Sc4C2STe in Amm2, No. 38 | BEEF-vdW | D(E) averaged from about 0.4 eV below to about 0.4 eV above EF: 0.232 states/eV per atom
Ca2MgPd2 in Immm, (100) surface, 8.6 Å film | mBEEF | work function: 3.25 eV
SrO4Cl2 in Ccce, No. 68, two-dimensional structure, 1 layer | r2SCAN+rVV10 | ionization potential (IP): 4.93 eV
WMoSSe3 in P2/m, No. 10 | HSE06+D3 | cell volume per atom: 19.6 Å³/atom
Ni2AgAl3(110) in P4/mmm, No. 123, 8.1 Å film | r2SCAN+rVV10 | D(E) averaged from about 0.2 eV below to about 0.2 eV above EF: 0.447 states/eV per atom
tetragonal YNbO4 | MACE-MPA-0 (machine-learned potential) | cell volume per atom: 13.0 Å³/atom; vs measured: YNbO4 (C2/c): volume 12.36 Å³/atom (diffraction)
LaY4Al2, (11-20)-oriented film, about 8 Å thick (on the ordered crystal's own axes), with In for the outermost Al | mBEEF | D(E) averaged from about 0.2 eV below to about 0.2 eV above EF: 1.115 states/eV per atom
HgBi2(10-11) in P-3m1, No. 164, 9.4 Å film | HSE (remark: doubtful: it includes the strain energy of another functional's geometry) | surface energy: 0.26 J/m2